First-principles data

| Compound | Space group | Case | Method | Remark | Result | experiment |
|---|---|---|---|---|---|---|
| monoclinic FeMn₃P₄O₁₆ | Pm | - | PBE+U | - | magnetic moment 0.04 Bohr magnetons per atom | - |
| monoclinic Pb₄GeSn₃ | P2 | under uniaxial strain of -1% in the [001] direction | r²SCAN | - | lattice parameter along the a axis 6.650 Å; b 6.680 Å; unit cell dimension c 6.617 Å; density 7.105 g cm⁻³; average nearest-neighbor distance 2.804 Å; minimum first-shell coordination distance d_min of Pb 2.787 Å | - |
| tetragonal SnTiBa₂O₆ | P4/mmm | -1% biaxial strain parallel to (001) | PBE | - | energy relative to the unstrained structure 2.752 meV/atom; direction-averaged in-plane stress σ_ip (positive for tension) -3.106 GPa | - |
| tetragonal Sn₂Pd₂Eu | P4/nmm | - | PBEsol | - | volume 22.0 Å3/atom | - |
| tetragonal Hf₂YKO₆ | P4/mmm | - | r²SCAN | - | theoretical direct band gap 3.993 eV | - |
| Li3SbO4 | Pmn21 | - | PET-OMAD-S (machine-learned potential) | - | G_H 30.79 GPa; Young's modulus (Voigt–Reuss–Hill average) 78.81 GPa; Poisson's ratio (Hill) 0.280; longitudinal wave speed c_L in a polycrystal 5.176 km/s; speed of sound (shear waves, polycrystal) 2.863 km/s; Debye temperature Θ_D from the average sound velocity 421.8 K | - |
| wurtzite zinc(II) sulfide | P6₃mc | - | mBJ | - | effective mass of electrons 0.27 mₑ | electron mass = 0.28 m_e (experimental value quoted from Madelung's 1992 compilation) |
| Na9Ga4 | Cmcm | -1.5% biaxial strain in the (001) plane | r²SCAN | - | energy relative to the unstrained structure 1.858 meV/atom; direction-averaged in-plane stress σ_ip (positive for tension) -0.761 GPa | - |
| tetragonal NiMo | P4/mmm | - | PET-OMat-S (machine-learned potential) | - | formation energy per atom 0.01 eV atom⁻¹ | - |
| trigonal Cd₂AsCl | P3m1 | under uniaxial strain of +2% in the [0001] direction | PBEsol | - | volume 29.1 Å3/atom | - |
| rhombohedral Sn₂NiPtHf₂ | R3m | +1.5% biaxial strain parallel to (0001) | PBE | - | theoretical direct band gap 1.119 eV | - |
| In3TeSeS | - | sheet | revPBE | - | VBM depth below vacuum 5.69 eV | - |
| Ti3Ta2Nb2N7 | R3m | at 3 GPa | PBE | - | volume 10.2 Å3/atom | - |
| Sr3NBi | Pm-3m | - | PBEsol | - | lattice parameter along the a axis 5.180 Å; density 5.803 g cm⁻³; average nearest-neighbor distance 2.805 Å | a = 5.207 Å (cubic antiperovskite) |
| fluorite TiO2 | Fm-3m | at 7.5 GPa | CHGNet 0.3.0 (machine-learned potential) | - | enthalpy relative to the P21/c phase 203.7 meV/atom | - |
| orthorhombic AlB₃As₄ | Imm2 | P = 4.5 GPa | rev-vdW-DF2 | - | volume 15.4 Å3/atom | - |
| orthorhombic CoRhRuTa | Pmmm | under uniaxial strain of +1.5% in the [010] direction | PBEsol | - | lattice parameter along the a axis 3.712 Å; b 3.827 Å; unit cell dimension c 3.800 Å; density 13.66 g cm⁻³; average nearest-neighbor distance 2.656 Å; minimum first-shell coordination distance d_min of Ta 2.656 Å | - |
| spinel disodium tungstate | - | under uniaxial strain of -3% in the [111] direction | PBE | - | theoretical direct band gap 5.107 eV | - |
| trigonal HfSeTe | P3m1 | under uniaxial strain of +1% in the [11-20] direction | PBE+D3(BJ) | - | DOS near E_F (about ±0.2 eV) 0.228 states/eV per atom; energy relative to the unstrained structure 0.734 meV/atom; applied uniaxial stress (σ > 0 for tension) 0.923 GPa | - |
| trigonal AlGa₂N₃ | P-3m1 | P = 8 GPa | WC | - | effective mass of electrons 0.29 mₑ | - |
| monoclinic Sn₃CdO₄ | Cm | in the CdZn₃O₄ lattice | PBE | - | theoretical energy gap 0.20 eV | - |
| cubic tripotassium antimonide | - | P = 1 GPa | PBE | - | volume 36.7 Å3/atom | K3Sb (Fm-3m) at ambient pressure: volume = 38.29 Å³/atom (diffraction) |
| 1T-titanium(IV) selenide | - | - | PBE+D3(BJ) | - | density 5.549 g cm⁻³; average nearest-neighbor distance 2.540 Å; lattice parameter along the a axis 3.482 Å; unit cell dimension c 5.867 Å; Ti-site bond length averaged over the 6 nearest neighbours 2.540 Å | density = 5.26 g/cm³ (hexagonal), a = 3.548, c = 5.988 Å (trigonal C6, 298 K) |
| orthorhombic FeMo | Cmme | - | LDA | - | magnetic moment 1.04 Bohr magnetons per atom | - |
| rhombohedral Zn₅S₄Se | R3m | P = 6 GPa | Stillinger-Weber (force field) | - | volume 19.3 Å3/atom | - |
| rhombohedral HfMgSb₂ | R-3m | - | PET-OMAD-S (machine-learned potential) | - | frequency of the lowest Γ-point optical mode (negative values denote imaginary frequencies) 99.81 1/cm | - |
| cubic CaBa₃H₈ | Pm-3m | - | PET-MAD-S 1.6+D3(BJ) (machine-learned potential) | - | formation energy per atom -0.62 eV atom⁻¹ | - |
| monoclinic In₄Sb₂STe₈ | C2/m | - | r²SCAN | doubtful | DOS near E_F (about ±0.4 eV) 0.116 states/eV per atom | - |
| monoclinic GeSi₂N₄ | P2₁/m | +1.6% biaxial strain parallel to (001) | HSE06@PBE | - | theoretical direct band gap 5.014 eV | - |
| trigonal Sn₂Ge₃C₇ | P3m1 | - | AM05 | doubtful: it includes the strain energy of another functional's geometry | formation energy per atom 1.00 eV atom⁻¹ | - |
| α-aluminium hydride | - | -0.8% biaxial strain parallel to (0001) | PBE | doubtful | lattice parameter along the a axis 4.455 Å | unstrained AlH3 (α, R-3c): a = 4.449, c = 11.804 Å |
| tetragonal Sn₂GeC | P-4m2 | P = 2 GPa | PBE | - | volume 22.0 Å3/atom | - |